Calculated properties

PBE+U predicts that ZnCrMnO4 (C2/c) has an atomic volume of 11.0 Å³ per atom.

PBEsol gives Pb3GeSn2 (Imm2) an atomic volume of 35.5 Å³ per atom.

PET-OMat-S+D3(BJ) (machine-learned potential) gives beta-GaSe ((0001) plane strained biaxially by -0.8%) an atomic volume of 24.3 Å³ per atom. When unstrained GaSe (P63/mmc) is measured, the volume is 24.24 Å³/atom (diffraction).

RPBE predicts that Cd2NF (R-3m) (+1% strain applied along the [0001] axis) has an atomic volume of 16.0 Å³ per atom.

PBE+rVV10L predicts that CaHF (F-43m) has an atomic volume of 13.5 Å³ per atom.

r2SCAN+rVV10 gives GaP (P63/mmc) an atomic volume of 24.7 Å³ per atom. Experimentally, GaP (F-43m) has a volume of 20.24 Å³/atom (diffraction).

r2SCAN gives Al2SiO5 (C2/c) an atomic volume of 8.4 Å³ per atom. As measured, Al2SiO5 (P-1) has a volume of 9.17 Å³/atom (298 K, diffraction).

PET-OMat-S+D3(BJ) (machine-learned potential) predicts that ordered SnS1.5Se0.5 (P3m1) has an atomic volume of 23.5 Å³ per atom.